DFT results

| Compound | Space group | System | Theory | Remark | Result | lab value |
|---|---|---|---|---|---|---|
| zinc-blende magnesium telluride | - | - | DFT-LDA | without LO-TO splitting | top optical phonon 245 cm-1 | MgTe (phase not stated): zone-centre TO phonon 235 cm⁻¹ (300 K, Raman spectroscopy) |
| Ni3Mn | #221 | cell parameters taken from MnPt3 | DFT (PBE) | - | density of states within about 0.2 eV of the Fermi level 0.979 states/eV per atom; mean Fermi velocity 2.860 10⁵ m/s; spin polarisation near the Fermi level -51.91 %; largest spin moment on one atom 3.599 μB | unstrained Ni3Mn (alloy, Pm-3m): ordered moment 3.2 μB (for Mn, Neutron diffraction) |
| NbVCN | #156 | - | DFT (PBEsol) | - | density of states within about 0.2 eV of the Fermi level 0.647 states/eV per atom; mean Fermi velocity 2.816 10⁵ m/s | - |
| MnCdS2 | #12 | - | DFT (PBE) | - | mean electron mass 0.47 m_e | - |
| SnZrBa6O2 | #123 | uniaxial strain ∥ [001]: +2% | DFT-LDA | - | lattice constant a 5.314 Å; lattice constant c 11.02 Å; density 5.688 g/cm³; mean distance to the nearest neighbour 2.897 Å; shortest distance from Ba to its first shell of neighbours 2.658 Å; longest distance from Ba to its first shell of neighbours 2.840 Å | - |
| InAlGa2Y2N6 | #1 | uniaxially strained by +1.5% along [001], zero transverse strain | HSE06@PBE | - | calculated band gap 3.44 eV | - |
| AlGa2LuO6 | #8 | - | DFT (PBE) | - | mean electron mass 0.30 m_e | - |
| SnLi2N2 | #164 | - | DFT (PBEsol) | - | calculated smallest direct gap 2.251 eV | - |